| Compound | Symmetry | Case | observed | Functional | Remark | Result |
|---|---|---|---|---|---|---|
| (1 0 1) tetragonal Cs2SnBr2I4 surface | I4/mmm | 13.6 Å thick | - | PBE | - | surface energy 0.04 J/m^2 |
| (10-10) trigonal PdAuSn2 surface | P-3m1 | 11.0 Å thick | - | PBE | - | surface energy 0.69 J/m^2 |
| (11-20) rhombohedral MgZrN2 surface | R-3m | 8.0 Å thick | - | HSE06 | - | ionisation energy 4.35 eV |
| (1 1 0) monoclinic Pb6S3SeTe2 surface | P2/m | 11.5 Å thick | - | PBE | - | electron affinity 4.13 eV |
| half-Heusler YAuSn | F-43m | (110) surface, 7.0 Å film | - | PET-OMAD-S (machine-learned potential) | - | surface energy 1.28 J/m^2 |
| rhombohedral ordered Al1.5Ga0.5O3 | R-3 | - | - | PBE | - | maximum phonon frequency at Γ (simulation cell) 702.0 cm-1; ΔH_mix relative to Al2O3 (R-3) and Ga2O3 (R-3) 12.10 meV atom⁻¹ |
| orthorhombic Ba2ScTaO6 | Amm2 | - | Ba2ScTaO6 (Fm-3m): band gap 4.66 eV (powder, diffuse reflectance) | r²SCANh | - | calculated largest Eg near the Fermi energy 2.765 eV; calculated occupied-unoccupied gap 2.765 eV |
| Bi3SbTe6 | Cm | sheet, 1 layer | - | PET-MAD-S 1.6+D3(BJ) (machine-learned potential) | - | cleavage energy 0.33 J/m^2 |
| TeO2 | P43212 | (001) surface, 9.3 Å film | bulk TeO2 (alpha-TeO2 (paratellurite), P41212): smallest direct gap 3.79 eV (powder, diffuse reflectance spectroscopy) | HSE06 | - | calculated Eg (direct) 3.924 eV |
| B2 NiAl | Pm-3m | - | volume 11.96 Å³/atom (diffraction) | EAM (force field) | - | mean atomic volume 13.3 Å3/atom |
| YSc4N5 | I4/m | (001) surface, 9.2 Å film | - | PET-MAD-S 1.6 (machine-learned potential) | - | surface energy 1.27 J/m^2 |
| trigonal MgCdSSe | P3m1 | neutral sulfur-on-selenium antisite defect, 36 atoms per supercell, pure elements as reference | - | RPBE | doubtful: it includes the strain energy of another functional's geometry | E_form -0.27 eV |
| hexagonal Ti5Ge3 | P6_3/mcm | substitutional hafnium on the titanium site (8-fold site), substituted fraction x = 1/20 | - | WC | - | average DOS within approximately ±0.4 eV of the Fermi level 0.722 states/eV per atom |
| hexagonal MnSb | P6_3/mmc | - | volume 21.26 Å³/atom (diffraction) | PBEsol | - | mean atomic volume 18.8 Å3/atom |
| SnGe2O6 | C2/c | (001) surface, 10.6 Å film | - | r²SCAN | - | electron affinity 5.68 eV |
| hexagonal WSeTe | P-6m2 | substitutional arsenic on the selenium site, substituted fraction x = 1/8 | - | PBE | doubtful: it includes the strain energy of another functional's geometry | substitution energy 1.31 eV |
| (10-10) rhombohedral CoPd surface | R-3m | 5.4 Å thick | - | r²SCAN+rVV10 | - | average DOS within approximately ±0.2 eV of the Fermi level 0.792 states/eV per atom; electron spin polarization in an energy window around EF -65.45 %; maximum local spin moment 2.161 Bohr magnetons |
| HfSnS4 | P-3m1 | neutral S-on-Sn antisite, 24-atom cell | - | HSE06@PBE | - | calculated largest Eg near the Fermi energy 1.797 eV; calculated occupied-unoccupied gap 1.797 eV |
| orthorhombic Nb2S5 | Pmmn | - | - | r²SCAN+D3(BJ) | - | mean atomic volume 27.7 Å3/atom |
| monoclinic Bi3SbSe2Te4 | Cm | isolated sheet, 1-layer slab | - | SevenNet-0+D3(BJ) (machine-learned potential) | - | formation energy -0.19 eV/atom |
| monoclinic MoP2 | C2/m | - | - | MACE-MPA-0 (machine-learned potential) | - | mean atomic volume 14.8 Å3/atom |
| trigonal Sr2In2GaPb | P3m1 | neutral interstitial gallium, 24 atoms per supercell, pure elements as reference | - | PBE | - | E_form 0.12 eV |
| (11-20) rhombohedral Li2TaNbO6 surface | R-3 | 7.8 Å thick | - | PBE | - | average distance from each atom to its closest neighbor 1.909 Å; extent of the slab's atomic coordinates along the surface normal 7.148 Å; shortest interatomic distance 1.778 Å |
| Li2AuP | P63/mmc | (0001) surface, 15.6 Å film | - | PBE | - | calculated energy band gap 0.00 eV |